At the GGA-PBE level, B2 AlNi (+0.75% equibiaxial strain in (111)) shows a volume of 12.2 Å³ per atom. Measurements on unstrained AlNi (Pm-3m) find a volume of 11.96 Å³/atom (diffraction).
At the GGA-PBE level, bcc In shows a bulk modulus of 33 GPa. Measurements on In (fct, I4/mmm) find a bulk modulus of 41.1 GPa.
At the GGA-PBEsol level, MoAgCsS4 (F-43m, cubic) shows a lowest optical phonon at the zone centre (negative if imaginary) of -77.26 cm⁻¹.
According to PET-OMat-S (machine-learned potential), ZnCd5SSe5 (Cm, monoclinic) (uniaxial strain ε = -1.2% along [010]) has a volume of 28.0 Å³ per atom.
At the GGA-PBE level, PbCNi3 (Pm-3m) (on the lattice of MgCNi3) shows a mean distance to the nearest neighbour of 2.068 Å and a mean distance from the Pb site to its 12 nearest neighbours of 2.700 Å.
At the SevenNet-0+D3(BJ) (machine-learned potential) level, ZrHfO4 (I4_1/a, tetragonal) shows a formation energy of -3.51 eV per atom.
At the PET-OMAD-S+D3(BJ) (machine-learned potential) level, Ga5P2As3 (R3m, rhombohedral) (uniaxial strain ε = +0.75% along [11-20]) shows an energy relative to the unstrained cell of 0.348 meV/atom and a uniaxial stress, positive in tension of 0.750 GPa.
At the PW91 level, InBN2 (P3m1) shows a volume of 10.9 Å³ per atom.
According to GGA-PBE, Al2PAs (P-4m2) has a calculated smallest direct gap of 1.592 eV.
At the GGA-PBE level, MoNb5C3As3 (P3m1, trigonal) shows a density of states within about 0.4 eV of the Fermi level of 0.579 states/eV per atom.
According to MACE-MPA-0 (machine-learned potential), In3Te4 (Fd-3m, cubic) has a volume of 34.8 Å³ per atom.
At the EAM (force field) level, Al2Pb (P-3m1) (remark: without LO-TO splitting) shows a highest zone-center phonon of 232 cm⁻¹.
According to GGA-PBE, Pd3CoGeSi3 (Pm, monoclinic) has a density of states within about 0.2 eV of the Fermi level of 0.299 states/eV per atom.
According to GGA-PBEsol, tetragonal SrTiO3 (I4/mcm) has a mean electronic relative permittivity of 6.369 and a long-wavelength refractive index (mean over directions) of 2.524. In the lab, SrTiO3 (Pm-3m) shows an electronic permittivity of 5.8 (powder, infrared reflectivity fit). In the lab, SrTiO3 (cubic perovskite, Pm-3m) shows a refractive index of 2.38 (at 633 nm, 298 K).
According to GGA-PBEsol, Hg2SeTe (R3m) (at 3 GPa) has a lowest optical phonon at the zone centre (negative if imaginary) of 11.30 cm⁻¹.
According to PBE+D3(BJ), Pt2Sn2S7Se (P3m1, trigonal) ((0001) in-plane biaxial strain of -2.25%, no out-of-plane cell relaxation) has a mean distance to the nearest neighbour of 2.476 Å, a shortest distance from Sn to its first shell of neighbours of 2.548 Å and a longest distance from Sn to its first shell of neighbours of 2.650 Å.
At the RPBE level, VTiHfN3 (C2, monoclinic) shows a density of states within about 0.4 eV of the Fermi level of 0.491 states/eV per atom, a spin polarisation near the Fermi level of 18.14 % and a largest spin moment on one atom of 1.331 μB.
According to PBEsol+D3, BiBa2SbO6 (Fm-3m, cubic) (remark: doubtful) has a hole mass (harmonic mean over directions) of 0.700 m_e.
According to GLLB-SC, ZnMgSSe (P3m1, trigonal) (uniaxial strain ε = -0.8% along [0001]) has a calculated smallest direct gap of 3.469 eV.
At the EAM (force field) level, PtAg3 (Pm-3m) (remark: without LO-TO splitting) shows a highest zone-center phonon of 193 cm⁻¹.
At the r2SCAN meta-GGA level, NbTa2N3 (P6_3/mmc, hexagonal) shows a density of states within about 0.4 eV of the Fermi level of 0.251 states/eV per atom.
According to PET-OMat-S (machine-learned potential), CoCuAg (P3m1, trigonal) (remark: not the ground state) has a bulk modulus of 129 GPa.
At the RPBE level, Ni8In3Bi (P-6m2) shows a calculated band gap of 0.00 eV.
At the PET-OMAD-S+D3(BJ) (machine-learned potential) level, Zn4MgS5 (R3m, rhombohedral) (+1% equibiaxial strain in (0001)) shows a volume of 19.5 Å³ per atom.